Simulation summary

* monoclinic ordered Tl2Cd0.5Hg0.5S2 in P2/m, No. 10: DFT-PBEsol mean distance from the S site to its first shell of neighbours 2.353 Å
* CoNi in Pmma, at 20 GPa: DFT-PBEsol density of states within about 0.2 eV of the Fermi level 0.992 states/eV per atom, mean Fermi velocity 2.710 10⁵ m/s, spin polarisation near the Fermi level -71.22 %, largest spin moment on one atom 1.619 μB, orbital moment of the most magnetic element 0.061 μB [expt.: CoNi (alloy, Fm-3m) at ambient pressure: ordered moment = 1.8 μB (for Co, neutron diffuse scattering)]
* tetragonal Rb2TiClBr5 in I4mm, No. 107, cell parameters taken from Rb2ZrClBr5: DFT-r2SCAN onset of strong absorption (10 per μm) 2.228 eV, reflectance at 589 nm 19.70 %, refractive index at 589 nm 2.579, extinction coefficient at 589 nm 0.194, refractive index at 193 nm 1.473, extinction coefficient at 193 nm 0.371
* monoclinic Tl2RuCl2Br4 in C2/m, No. 12, (010) biaxial strain, ε = -0.75%: SOGGA volume 26.2 Å³/atom
* A15 V3Au in Pm-3n, No. 223: AM05 volume 13.8 Å³/atom [expt.: V3Au (Pm-3m): volume = 15.57 Å³/atom (diffraction)]
* tetragonal ruthenium dioxide in P4_2/mnm, No. 136, [110], [001] shear strain component = +4.5%: DFT-r2SCAN density of states within about 0.2 eV of the Fermi level 0.511 states/eV per atom, energy relative to the unstrained cell 8.016 meV/atom, shear stress 5.470 GPa
* LaPtAlGe in Cmcm, +1% uniaxial strain along [010]: TM density of states within about 0.2 eV of the Fermi level 0.611 states/eV per atom
* tetragonal CHN in I4mm, No. 107, at 4 GPa: HSE06+BSE binding energy of the lowest direct exciton 2.705 eV, energy of the lowest bright exciton 6.238 eV, refractive index at 589 nm with excitons 1.737
* orthorhombic aluminum tetraoxycarbide in Cmc2_1, No. 36, (001) biaxial strain, ε = +1%: GW (G0W0@PBEsol) computed smallest direct gap 5.797 eV
* orthorhombic BaYCuS3 in Cmcm, No. 63: DFT-r2SCAN computed band gap 1.43 eV
* anti-ThCr2Si2-type La2BiO2: DFT-PBEsol lattice constant a 4.031 Å, lattice constant c 14.05 Å, density 7.549 g/cm³, mean distance to the nearest neighbour 2.613 Å [expt.: a = 4.084 Å (powder)]
* pyrochlore-type lanthanum zirconate: DFT-HSE06 (remark: doubtful) hole mass (harmonic mean over directions) 0.797 m_e
* cubic Ir3Pb7 in Im-3m, No. 229: SevenNet-l3i5 (machine-learned potential) (remark: without LO-TO splitting) highest zone-center phonon 116 cm-1
* rhombohedral Cu2NbVO6 in R3, No. 146, [0001] axis strained uniaxially by -3%: SevenNet-l3i5+D3(BJ) (machine-learned potential) volume 10.5 Å³/atom
* Au5Sn4Bi in P3m1: PET-OMAD-S (machine-learned potential) elastic constant C11 75.14 GPa, elastic constant C12 75.72 GPa, elastic constant C13 64.74 GPa, elastic constant C33 85.33 GPa, elastic constant C44 6.72 GPa
* monoclinic MnNi2 in P2_1/m, No. 11, [100] axis strained uniaxially by -3%: HSE12s (remark: doubtful: the cells may be in different spin or electronic states, so their differences needn't come from the stated change) density of states within about 0.4 eV of the Fermi level 0.298 states/eV per atom, spin polarisation near the Fermi level -5.77 %, largest spin moment on one atom 4.204 μB
* monoclinic BeZnSiGeAs4 in C2, No. 5, I-4-type ordering: DFT-HSE06 lattice constant a 7.774 Å, lattice constant b 10.94 Å, lattice constant c 5.496 Å, density 4.769 g/cm³, mean distance to the nearest neighbour 2.329 Å
* rhombohedral AlGaS3 in R3m, No. 160: HSE06+D3 volume 18.6 Å³/atom
* PtCoO2 in R-3m, -3% uniaxial strain along [1-100], other dimensions held: DFT-HSE06 computed band gap 0.00 eV [expt.: unstrained PtCoO2 (delafossite 3R, R-3m): band gap = 0 eV (metallic, no gap)]
* Ge3Se in Cmcm: HISS computed band gap 0.00 eV
* orthorhombic MgSiSbAs in I2_12_12_1, No. 24: PBE0 computed smallest direct gap 1.872 eV
* Hg3ZnSTe3 in R3m, +5.4% shear strain between [11-20] and [0001]: r2SCANh (remark: doubtful: the cell may not be fully relaxed) computed smallest direct gap 0.583 eV
* SrCaMg4Al4N8 in P1, +0.75% biaxial strain in the (001) plane: r2SCANh computed band gap 3.60 eV
* orthorhombic Ni3Cu in Pmmn, No. 59: MS-B86bl density of states within about 0.4 eV of the Fermi level 1.007 states/eV per atom, spin polarisation near the Fermi level -59.94 %, largest spin moment on one atom 0.656 μB
* orthorhombic Ni2CuTi5 in Imm2, No. 44: DFT-PBEsol formation energy -0.14 eV/atom
* tetragonal oxygen in I4/mmm, No. 139, at 2 GPa: DFT (LDA) density of states within about 0.2 eV of the Fermi level 0.335 states/eV per atom, mean Fermi velocity 6.312 10⁵ m/s
* MoCuO4 in Cmmm: DFT-r2SCAN longitudinal speed of sound in a polycrystal 5.959 km/s, transverse speed of sound in a polycrystal 3.367 km/s, elastic Debye temperature 499.3 K
* cubic Ni2AuSn in F-43m, No. 216: DFT (LDA) (remark: doubtful: it includes the strain energy of another functional's geometry) formation energy 0.02 eV/atom
* orthorhombic VMnIrRh in Pmmm, No. 47, (001) biaxial strain, ε = +3%: optB88-vdW (remark: doubtful) magnetic moment 0.38 μB/atom
* triclinic C7H11NO5 in P-1, No. 2: DFT-r2SCAN hole mass (harmonic mean over directions) 6.227 m_e
* orthorhombic ordered BiSe0.2S0.8 in Immm, No. 71: DFT-HSE06 formation energy -0.04 eV/atom
* Sr2LaMn2O7 in I4mm, no spin: WC density of states within about 0.4 eV of the Fermi level 0.820 states/eV per atom